First-principles data

Calculations on Mg3CdH5F3 in Amm2 with DFT-PBEsol yield an average distance between H and its 3 nearest neighbours of 1.971 Å.
With DFT-PBEsol, we obtain for the OsRuB4(110) surface in #25 (film thickness 4.9 Å) a work function of 5.42 eV.
With DFT-PBEsol, we obtain for MgZnO2 in R-3m a unit-cell edge length a of 3.007 Å, a length of lattice vector c of 14.62 Å, a density ρ of 5.295 g/cc, a ⟨dNN⟩ of 2.111 Å and a shortest interatomic distance of 2.101 Å.
With GLLB-SC, we obtain for a sheet of 2H-tungsten telluride (2 monolayers) a computed electronic band gap of 1.40 eV. Experimentally, WTe2 (1T' monolayer, Pmn21) has a band gap of 0.06 eV (monolayer, film, ARPES).
With DFT-r2SCAN, we obtain for the Al2Cu(11-20) surface in #164 (film thickness 4.3 Å) (remark: doubtful) a work function of 4.25 eV.
Calculations on the cobalt antimony sulfide(001) surface in #198 (film thickness 8.6 Å) with DFT-PBEsol yield an electron affinity χ of 4.64 eV.
Calculations on the MgCdZn2O4(11-20) surface in #156 (film thickness 5.0 Å) with MACE-MPA-0 (machine-learned potential) yield a specific surface energy of 0.89 J/m2.
Calculations on Cu2InAlO4 in P-3m1 with DFT-PBEsol yield an enthalpy of formation of -1.55 eV per atom.
With B3LYP, we obtain for ZrSiC2 in #186 (ε_biaxial = +1%, strain plane (0001) in the ordered-cell basis) a computed largest energy gap near the Fermi level of 2.134 eV and a computed occupied-unoccupied gap of 2.134 eV.
With DFT-PBEsol, we obtain for CdZnS2 in #160 an enthalpy of formation of -0.69 eV per atom.
Calculations on the TiIrO4(100) surface in #65 (film thickness 6.4 Å) with vdW-DF-cx yield an electronic DOS in a window of about ±0.2 eV centered on the Fermi energy of 0.485 states/eV per atom.
Calculations on Ta2Nb3WC6 in C2/m with DFT-PBEsol yield a shortest interatomic distance of 2.190 Å.
Calculations on a neutral nickel-on-phosphorus antisite (next to 6 Fe and 3 Ni) in FeNiP in #189 (supercell size: 27 atoms) with DFT-PBE yield an electronic DOS in a window of about ±0.4 eV centered on the Fermi energy of 0.774 states/eV per atom, a spin polarization ratio near the Fermi energy of -49.17 %, a cell spin magnetic moment of 15.01 μB and a maximum local spin moment of 2.210 μB.
Calculations on NbMoN2 in Pmm2 with PET-OMAD-S (machine-learned potential) yield an isotropic shear modulus μ (Hill approximation) of 161.6 GPa, a Hill Young's modulus EH of 413.8 GPa and an isotropic Poisson ratio (VRH) of 0.281.
With DFT (LDA), we obtain for the LiPt(11-20) surface in #187 (film thickness 5.5 Å) a specific surface energy of 2.02 J/m2.
Calculations on an antimony atom occupying a germanium lattice site (site 4 of 4) in W5Ge4Si6 in #1 (1 out of 8) with DFT-PBEsol yield a unit-cell edge length a of 3.263 Å, a unit-cell edge length b of 6.535 Å, a length of lattice vector c of 10.33 Å, an average bond length at the dopant site (10 nearest neighbors) of 2.728 Å and a ΔV/V (per-atom volumes) of 1.778 %.
Calculations on the NbMn(10-10) surface in #166 (film thickness 5.2 Å) with DFT-PBE (remark: doubtful) yield a specific surface energy of 1.67 J/m2.
With DFT-PBEsol, we obtain for ZnCdIn4O8 in #216 (remark: doubtful) a low-frequency dielectric constant of 11.4.
With DFT-PBEsol, we obtain for Na2Ga2SiGe3O12 in #1 an enthalpy of formation of -2.03 eV per atom.
With DFT-PBEsol, we obtain for the TiTaGe2Si2(100) surface in #5 (film thickness 6.4 Å) an electronic DOS in a window of about ±0.2 eV centered on the Fermi energy of 0.544 states/eV per atom.
Calculations on a sheet of Sb2OS2 in C2/m (2 layers) with r2SCAN+D3(BJ) yield an electron affinity χ of 3.59 eV.
With DFT-PBEsol, we obtain for TiRu2Al in P4/mmm a unit-cell edge length a of 3.019 Å and a length of lattice vector c of 5.997 Å.
With DFT-PBEsol, we obtain for the FeB-type YNi(001) surface in #62 (film thickness 5.4 Å) a specific surface energy of 1.36 J/m2.
With DFT (LDA), we obtain for TaMoS2Se2 in P-6m2 (remark: doubtful) an electronic DOS in a window of about ±0.4 eV centered on the Fermi energy of 0.393 states/eV per atom.